| crystal | space group | system | functional | remark | cell volume per atom [Å^3/atom] | measured |
|---|---|---|---|---|---|---|
| B5AlN5P | P3m1, no. 156 | - | PBEsol | - | 8 | - |
| FeAlO3 | R-3, no. 148 | - | PBE+U | - | 10 | FeAlO3 (Pna21): volume 9.82 Å³/atom (30 K, diffraction) |
| Ru2CrAg2 | I4/mmm, no. 139 | P = 7.5 GPa | CHGNet 0.3.0 (machine-learned potential) | - | 15 | - |
| Fe3Si | Pm-3m, no. 221 | - | SevenNet-l3i5 (machine-learned potential) | - | 11 | Fe3Si (Fm-3m): volume 11.34 Å³/atom (diffraction) |
| Sc3Al2InN6 | P-1, no. 2 | P-1 chemical order, 36% hetero-pairs | PET-OMAD-S (machine-learned potential) | - | 11 | - |
| TiVSi2 | Pmmm, no. 47 | - | PBEsol | - | 13 | - |
| Ta3VSe10 | Cm, no. 8 | (001) biaxial strain, ε = +1% | MACE-MPA-0 (machine-learned potential) | doubtful: it relaxed to a cell whose proportions differ from the given one's by over 8% | 31 | - |
| InNO3 | R3m, no. 160 | - | SevenNet-0 (machine-learned potential) | doubtful: it relaxed to a cell whose proportions differ from the given one's by over 8% | 17 | - |
| ScBiTi2O6 | R3, no. 146 | - | r2SCAN+rVV10 | - | 12 | - |
| Pb2HfTiO6 | Pmm2, no. 25 | - | PET-MAD-S 1.6+D3(BJ) (machine-learned potential) | - | 13 | - |
| Cu2CdO4 | R3m, no. 160 | - | LDA | - | 11 | - |
| GeSi3O8 | C2 | -1.6% uniaxial strain along [100] | PET-OMat-S+D3(BJ) (machine-learned potential) | - | 14 | - |
| Ag6Cr2O8BrCl | P4mm, no. 99 | uniaxial strain ε = -3% along [100] | LDA | - | 15 | - |
| ordered Ti0.5Zr0.5O2 | R-3m, no. 166 | P = 3 GPa | PBEsol | - | 10 | - |
| D03 Fe3Ga | - | - | PBEsol | - | 12 | Fe3Ga (Pm-3m): volume 12.67 Å³/atom (diffraction) |
| Ge8S3Se3Te2 | Pm, no. 6 | - | LDA | - | 22 | - |
| thiogallate-type CdAl2S4 | - | P = 6 GPa | PBE | - | 21 | CdAl2S4 (I-4) at ambient pressure: volume 22.82 Å³/atom (diffraction) |
| MgScAlO4 | R3m | +0.5% biaxial strain in the (0001) plane | PBEsol | - | 11 | - |
| SrSe | Fm-3m, no. 225 | - | PET-OMat-S (machine-learned potential) | - | 31 | volume 30.23 Å³/atom (diffraction) |
| rhombohedral InSe | - | - | r2SCAN+D3(BJ) | - | 30 | - |
| MgAl2CGe | P3m1, no. 156 | - | r2SCAN | - | 15 | - |
| tetragonal Bi2Pd | - | - | optB88-vdW | - | 25 | volume 24.46 Å³/atom (diffraction) |
| PdNi6 | Immm, no. 71 | (010) biaxial strain, ε = +1.6% | PET-OMat-S (machine-learned potential) | - | 12 | - |
| YLaCl6 | P-6, no. 174 | (0001) biaxial strain, ε = +3% | PBE | - | 27 | - |